Q: What does DFT (PBE) give for WZrSi (P-62m)?
A: The ΔE_f is -0.54 eV/atom.

Task: estimate the SevenNet-0 (machine-learned potential) result for Sn3Si4Ge (R3).
Answer: elastic tensor component C44 16.03 GPa, highest phonon frequency at q = 0 for the cell used in the calculation 332.3 cm^-1, mixing enthalpy with respect to R3 Sn3Ge5 and R3 Sn3Si5 7.016 meV atom⁻¹, VRH Poisson's ratio 0.373, empirical-model Hv 2.241 GPa and polycrystalline longitudinal sound velocity 3.959 km/s

Task: estimate the MACE-MPA-0 (machine-learned potential) result for the point defect Bi_{Sn} in SnZrSe4 (P2/m) (1 of 4 replaced) (remark: doubtful: it includes the strain energy of another functional's geometry).
Answer: substitutional energy 0.32 eV

Task: estimate the rev-vdW-DF2 result for a freestanding sheet of SnPbO2 (P4mm) (2L) (remark: doubtful).
Answer: IP 5.61 eV

Q: What does DFT (PBEsol) give for the (110) surface of Na4H3F (P4/mmm) (4.7 Å film)?
A: The IP is 4.20 eV.

Experimentally, Li2SeO4 (R-3) has a volume of 12.41 Å³/atom (diffraction).
Q: What does r2SCAN meta-GGA give for Li2SeO4 (Cmcm)?
A: The average volume per atom is 10.8 Å³ per atom.

Task: estimate the WC result for L12 Co3Ta (111) (8.3 Å thick).
Answer: electronic DOS in a window of about ±0.2 eV centered on the Fermi energy 1.580 states/eV per atom

Task: estimate the BLYP result for the point defect Hf_{Ta} (site 2 of 2) in Ta3TiC4 (Pmmm) (1 of 12 replaced).
Answer: electronic DOS in a window of about ±0.4 eV centered on the Fermi energy 0.307 states/eV per atom

Q: What does DFT (PBEsol) give for the point defect N_{S} (next to 1 S) in Mg3FeS8 (R-3) (dopant: N, 6.25%)?
A: The cell parameter a is 8.124 Å, the cell parameter along the c axis is 10.25 Å, the average nearest-neighbor distance at the doped site is 1.729 Å and the relative change in volume per atom is -3.510 %.

Q: What does PBE+D3(BJ) give for Ag2Sr (110) (Imma) (6.2 Å thick)?
A: The electronic DOS in a window of about ±0.2 eV centered on the Fermi energy is 0.413 states/eV per atom.

Task: estimate the SCAN result for AlIn2P2As (11-20) (P3m1) (8.2 Å thick) (remark: doubtful: it includes the strain energy of another functional's geometry).
Answer: E_surf 0.68 J m-2

Task: estimate the PET-OMat-S (machine-learned potential) result for AlMo2WN4 (Cm).
Answer: incompressibility 85 GPa

Task: estimate the r²SCAN+rVV10 result for NiLiOS (11-20) (P3m1) (6.0 Å thick).
Answer: IP 5.20 eV

Task: estimate the DFT-LDA result for MnP-type NiGe (010) (5.2 Å thick).
Answer: E_vac − E_F 4.49 eV

Task: estimate the DFT (PBEsol) result for a neutral Si vacancy (site 1 of 4) in W3MoSi8 (P2/m) (24-atom cell).
Answer: average displacement of first-nearest-neighbor atoms away from the defect site -0.028 Å and maximum host-atom displacement Δr_max 0.132 Å

Measurements on CuAlS2 (I-42d) find a refractive index of 2.4 (chalcopyrite).
Q: What does r2SCAN meta-GGA give for chalcopyrite CuAlS2 (I-42d)?
A: The average electronic part of the relative permittivity is 5.999 and the isotropically averaged refractive index n(λ → ∞) is 2.449.

Q: What does PBE+D3(BJ) give for the point defect P_{Se} (next to 3 Sb) in BiSb3Se3Te3 (Cm) (1 of 9 replaced)?
A: The calculated largest spacing between adjacent energy levels near the Fermi level is 0.224 eV and the calculated ε(lowest unoccupied) − ε(highest occupied) is 0.000 eV.

Q: What does DFT (PBEsol) give for Ga4InSb5 (11-20) (R3m) (4.4 Å thick)?
A: The IP is 4.83 eV.

Task: estimate the PBE+D3(BJ) result for GaInSe2 (R3m).
Answer: cell parameter a 3.897 Å and cell parameter along the c axis 24.36 Å

Q: What does DFT (PBE) give for KNaCl2 (R-3m)?
A: The ΔE_f is -1.89 eV/atom.

Q: What does DFT (PBEsol) give for the point defect Sn_{As} (site 1 of 8) in Ga3InAs4 (Cm) (1 of 24 replaced)?
A: The cell parameter a is 7.088 Å, the unit-cell parameter b is 4.093 Å, the cell parameter along the c axis is 26.87 Å, the ⟨d⟩ from the doped site to its 4 NNs is 2.585 Å and the relative change in volume per atom is 0.969 %.

Q: What does rev-vdW-DF2 give for Al3InSb3N (R3m)?
A: The average volume per atom is 25.3 Å³ per atom.

Task: estimate the DFT (PBEsol) result for WTaCN (Pmm2).
Answer: incompressibility 384 GPa

Measurements on SiO2 (amorphous) find an electron affinity of 0.9 eV (300 K, approximate).
Q: What does DFT (PBEsol) give for the (0001) surface plane of quartz (SiO2) (P3_121) (5.5 Å thick)?
A: The EA is 4.83 eV.

Task: estimate the DFT (PBEsol) result for Si substituting for As (site 2 of 2) in CrAsBr (R3m) (25% Si).
Answer: total spin moment per cell 8.986 μ_B and maximum local spin moment 2.375 μ_B

In experiments on SnO (P4/nmm), the optical gap is 4.2 eV (nanostructure, 1 layer, electron energy-loss onset).
Task: estimate the HSE06 hybrid DFT result for a freestanding sheet of SnO (Pmn2_1) (1 ML).
Answer: calculated band gap E_g 3.39 eV

Q: What does DFT (PBE) give for Ti2ZrN2O (110) (I4mm) (6.6 Å thick)?
A: The E_vac − E_F is 2.35 eV.

Q: What does DFT-LDA give for a freestanding sheet of MoWTe4 (Pmma) (3L)?
A: The IP is 4.99 eV.

Task: estimate the DFT (PBE) result for ZnMgSe2 (R3m).
Answer: minimum optical phonon frequency ω_min at the Γ point (imaginary modes negative) 53.81 cm^-1

Task: estimate the DFT (PBEsol) result for L10 VIr (110) (P4/mmm) (9.6 Å thick).
Answer: electronic DOS in a window of about ±0.2 eV centered on the Fermi energy 1.144 states/eV per atom

Q: What does DFT (PBE) give for MnP-type PtGe (010) (Pnma) (7.5 Å thick)?
A: The E_vac − E_F is 4.70 eV.

Task: estimate the revTPSS result for the (100) surface of YSc2InN4 (I-4m2) (9.3 Å film).
Answer: EA 2.54 eV